Simulation summary

HSE06 predicts that hexagonal yttrium indium oxide (P63cm) has a calculated least direct gap of 3.87 eV and a calculated band gap with spin-orbit coupling of 3.57 eV. When it is measured, the band gap is 3.8 eV (powder, diffuse reflectance edge). HSE06 predicts that monoclinic AlGaS3 (Cc) has a calculated least direct gap of 3.34 eV, a calculated band gap with spin-orbit coupling of 3.34 eV, a density of 2.88 g/cm³ and an energy above competing phases of 22 meV/atom. HSE06 predicts that RbAuS2 (P4/mbm) has a calculated least direct gap of 2.57 eV and a calculated band gap with spin-orbit coupling of 2.15 eV. HSE06 gives zinc-blende CdTe (F-43m) a calculated least direct gap of 1.49 eV, a calculated band gap with spin-orbit coupling of 1.19 eV, a density of 5.61 g/cm³ and an energy above competing phases of -357 meV/atom. In the lab, CdTe (F-43m) shows a band gap of 1.49 eV (300 K), a band gap of 1.56 eV (bulk) and a density of 5.87 g/cm³ (cubic, 300 K). r²SCAN+U gives spinel cadmium ferrite (Fd-3m) a calculated least direct gap of 2.44 eV. Measurements on CdFe2O4 (alloy, Fd-3m) find a smallest direct gap of 2.1 eV (film, 130 nm, optical absorption). r2SCAN gives rhombohedral AuLuO2 (R-3m) a calculated least direct gap of 2.92 eV. HSE06+D3 gives orthorhombic LiP5 (Pna21) a calculated least direct gap of 1.71 eV, a density of 2.55 g/cm³ and an energy above competing phases of -14 meV/atom. HSE06 predicts that MgAlCrS4 (Imma) has a calculated least direct gap of 3.01 eV. HSE06 predicts that β-La2O6W has a calculated least direct gap of 4.81 eV and a calculated band gap with spin-orbit coupling of 4.67 eV. HSE06 predicts that orthorhombic GeO8Ti3 (C222) has a calculated least direct gap of 4.07 eV, a calculated band gap with spin-orbit coupling of 4.05 eV, a density of 4.29 g/cm³ and an energy above competing phases of 27 meV/atom. HSE06 gives alpha-bismuth selenide a calculated least direct gap of 0.82 eV. Measurements on it find a band gap of 0.3 eV (quintuple-layer structure, ARPES). HSE06 predicts that chalcopyrite copper aluminum disulfide has a calculated least direct gap of 3.16 eV. Experimentally, it has a band gap of 3.5 eV (chalcopyrite, 298 K). PBE0 predicts that tetragonal Ba3Hf2O7 (I4/mmm) has a calculated least direct gap of 6.03 eV, a density of 7.72 g/cm³ and an energy above competing phases of -1 meV/atom. HSE06 gives tetragonal As2CuGa3Te2 (P-4m2) a calculated least direct gap of 0.84 eV, a calculated band gap with spin-orbit coupling of 0.67 eV, a density of 5.59 g/cm³ and an energy above competing phases of 17 meV/atom. HSE06 predicts that monoclinic zinc pyroarsenate (C2/c) has a calculated least direct gap of 4.18 eV and a calculated band gap with spin-orbit coupling of 4.18 eV. HSE06 gives zircon-type lutetium orthovanadate (I41/amd) a calculated least direct gap of 4.48 eV. As measured, it has a band gap of 3.79 eV (normal-incidence reflectance maximum). r2SCAN predicts that trigonal B2Ba3O12Ti3 (P31m) has a calculated least direct gap of 3.37 eV. HSE06 gives AgHg2GaS4 (I-42m) a calculated least direct gap of 1.19 eV. r²SCAN+U gives monoclinic BaCu2O10PtSr2Y2 (C2/m) a calculated least direct gap of 1.88 eV and a calculated band gap with spin-orbit coupling of 1.67 eV. HSE06 gives tetragonal AgGeInS4 (I-4) a calculated least direct gap of 2.63 eV. HSE06 gives rhombohedral Al6C3N2 (R-3m) a calculated least direct gap of 1.31 eV, a density of 3.05 g/cm³ and an energy above competing phases of 102 meV/atom. As measured, it has a density of 3.076 g/cm³ (X-ray density, X-ray diffraction). HSE06 predicts that orthorhombic AlBa3Sb3 (Cmce) has a calculated least direct gap of 0.98 eV and a calculated band gap with spin-orbit coupling of 0.80 eV. HSE06 gives cubic Ca6MoO8 (Fm-3m) a calculated least direct gap of 1.87 eV and a calculated band gap with spin-orbit coupling of 1.79 eV. HSE06 predicts that monoclinic B10Cs2Na2O17 (C2/c) has a calculated least direct gap of 6.49 eV. HSE06 predicts that monoclinic LaO9V3 (P21/m) has a calculated least direct gap of 4.38 eV, a density of 4.16 g/cm³ and an energy above competing phases of 23 meV/atom. HSE06 gives hexagonal Bi2Ge3O9 (P63/m) a calculated least direct gap of 4.48 eV. HSE06 gives orthorhombic Dy2SSe2 (Pnma) (remark: 4f levels left out) a calculated least direct gap of 1.17 eV and a calculated band gap with spin-orbit coupling of 1.11 eV. HSE06 gives stannite Cu2HgSiTe4 a calculated least direct gap of 0.88 eV, a density of 6.38 g/cm³ and an energy above competing phases of -19 meV/atom. In experiments on Cu2HgSiTe4 (I-42m), the density is 6.551 g/cm³ (stannite, 300 K, X-ray). r²SCAN0 gives Ca2GeO4 (Cmc21) a calculated least direct gap of 6.51 eV, a density of 4.49 g/cm³ and an energy above competing phases of 183 meV/atom. When Ca2GeO4 (γ, olivine type, Pnma) is measured, the density is 3.53 g/cm³. r²SCANh gives tetragonal CaMg3N4Si (I41/a) a calculated least direct gap of 3.99 eV, a density of 3.03 g/cm³ and an energy above competing phases of -32 meV/atom. HSE06 gives Ca3Al2As4 (C2/c) a calculated least direct gap of 1.69 eV. HSE06 gives trigonal C2PtRb2 (P-3m1) a calculated least direct gap of 1.79 eV.